Simulation summary

Within DFT-PBEsol, Sc2H3 (scandium hydride) in Pn-3m is found to have a phonon-limited electrical resistivity at room temperature in the lowest-resistivity direction of 37.37 micro-ohm cm, a resistivity anisotropy ρ_max/ρ_min of 1.00, a phonon contribution to the electrical resistivity at 77 K (Ziman formula) of 4.66 micro-ohm cm, a temperature coefficient of resistivity (TCR) due to electron-phonon scattering at room temperature of 0.41 % per K, a τ_Drude(300 K) of 12.3 fs and a plasma frequency (PBEsol) of 3.26 eV.
Within DFT-HSE06, AgBiSn3Te5 (silver bismuth tin telluride) in R3m is found to have a calculated VBM–CBM gap of 0.38 eV.
caesium metavanadate in Pbcm was studied in r²SCAN+rVV10, where its total magnetic moment per atom equals 0.00 μ_B/atom.
Li2CaCeF8 (lithium calcium cerium fluoride) in I-4 was studied in r²SCAN+rVV10, where its mass per unit volume equals 3.96 g/cm3, its decomposition energy (negative if stable) equals -17 meV/atom and its energy of cohesion equals 5.24 eV per atom.
Experiment gives TlF (Pma2) a volume of 21.63 Å³/atom (diffraction). Within r²SCAN+rVV10, thallous fluoride in Imm2 is found to have a volume of 20.5 Å³/atom.
Rb3CuSi4 in Ama2 was studied in DFT-r2SCAN, where its total magnetic moment per atom equals 0.00 μ_B/atom.
CsMnCrI6 (cesium manganese chromium iodide) in C2 was studied in r²SCAN+U, where its formation energy equals -0.81 eV per atom.
CsGeVO4 in P3m1 was studied in r²SCAN+rVV10, where its total magnetic moment per atom equals 0.00 μ_B/atom.
Within DFT-HSE06, Cs3AuI2 (cesium gold iodide) in P-3m1 is found to have a calculated VBM–CBM gap of 3.73 eV.
Zr2BeB3 (zirconium beryllium boride) in Pmm2 was studied in DFT-r2SCAN, where its formation energy equals -0.86 eV per atom.
NaAgS (sodium silver sulfide) in Cmcm was studied in a learned potential, at 300 K with vibrations, on a structure that the potential relaxed and DFT didn't, where its V(300 K) from an ML potential including phonons equals 21.17 Å³/atom.
Within DFT-r2SCAN, lithium aluminium sulfate in C2/m (window: 50 130) is found to have a strongest IR peak position (50–130 cm⁻¹) of 110 cm^-1, an IIR of the most intense line in the range 50–130 cm⁻¹ of 340 km/mol per formula unit, an integrated infrared intensity per unit volume over the 50–130 cm⁻¹ region of 4.31 km/mol per Å³, a strongest IR line intensity at 50–130 cm⁻¹ normalized to the sum over the entire spectrum of 4 % and a highest Γ-point phonon frequency without LO–TO splitting of 1327 cm^-1.